Computed values

| Formula | Space group | Case | lab value | Functional | Remark | Result |
|---|---|---|---|---|---|---|
| ordered Mg$_{0.5}$Zn$_{0.5}$O | Cmmm | P = 4.5 GPa | Mg0.5Zn0.5O (alloy): band gap = 4.5 eV (film, metastable solid solution) | GGA-PBEsol | - | calculated E$_g$ 2.00 eV |
| CuLaO$_3$ | R$\bar{3}$c | - | - | r²SCAN | - | frequency of the lowest Γ-point optical mode (negative values denote imaginary frequencies) 55.21 cm^-1 |
| ordered CuInS$_{0.5}$TeSe$_{0.5}$ | P1 | - | - | PET-MAD-S 1.6 (machine-learned potential) | - | v$_t$ (polycrystal) 1.929 km/s; θ$_D$ from the mean sound velocity 216.5 K |
| AgGa3As2Te2 | P-4m2 | - | - | BLYP | - | VRH shear modulus G 20.86 GPa; VRH Young's modulus 53.20 GPa; elastic modulus C$_{11}$ 69.11 GPa; elastic modulus C$_{12}$ 19.01 GPa; elastic modulus C$_{13}$ 28.70 GPa; elastic modulus C$_{33}$ 64.06 GPa |
| GeAlSbSe | P3m1 | - | - | BEEF-vdW | - | incompressibility 18 GPa |
| B20 NiSi | P2$_1$3 | +2.4% uniaxial deformation along [111] | unstrained NiSi (Pnma): volume = 12.10 Å³/atom (diffraction) | PET-OMat-S (machine-learned potential) | - | average volume per atom 11.5 Å³ per atom |
| TaNaF$_6$ | Fm$\bar{3}$m | - | - | DFT-LDA | - | enthalpy of formation -3.37 eV per atom |
| CuAgAsO$_4$ | I$\bar{4}$ | +1.5% shear deformation between [100] and [001] | - | rev-vdW-DF2 | - | magnetization M 0.14 μB/atom |
| C49 HfSi$_2$ | - | P = 8 GPa | - | r²SCAN | - | longest Hf bond length in the first coordination shell 2.888 Å; relative volume change -5.316 % |
| Sr3La3P3TeSe2 | Cm | - | - | r²SCAN | - | average volume per atom 30.6 Å³ per atom |
| Ge$_2$Sn$_5$C | Pmm2 | - | - | GFN1-xTB (tight binding) | doubtful: it relaxed to a cell whose proportions differ from the given one's by over 8%; without LO-TO splitting | highest phonon wavenumber at q = 0 (without LO–TO splitting) 480 cm^-1 |
| ordered LiMg$_{0.5}$Zn$_{0.5}$H$_3$ | R3 | - | - | DFT-LDA | doubtful: it includes the strain energy of another functional's geometry | enthalpy of formation -0.28 eV per atom |
| InSc$_6$N$_7$ | I4/mmm | - | - | PET-OMAD-S (machine-learned potential) | - | elastic modulus C$_{44}$ 141.1 GPa; ν$_{VRH}$ 0.206; aggregate compressional wave velocity V$_P$ 8.749 km/s; v$_t$ (polycrystal) 5.324 km/s; θ$_D$ from the mean sound velocity 779.0 K |
| NiHfTi$_2$ | P4/mmm | - | - | HISS | - | average volume per atom 16.4 Å³ per atom |
| Rh$_2$RuZrB | P4/mmm | - | - | HSE12+SOC | - | calculated E$_g$ 0.00 eV |
| In$_4$NP$_2$Sb | P$\bar{4}$m2 | - | - | HSE03 | - | θ$_D$ from the mean sound velocity 273.5 K |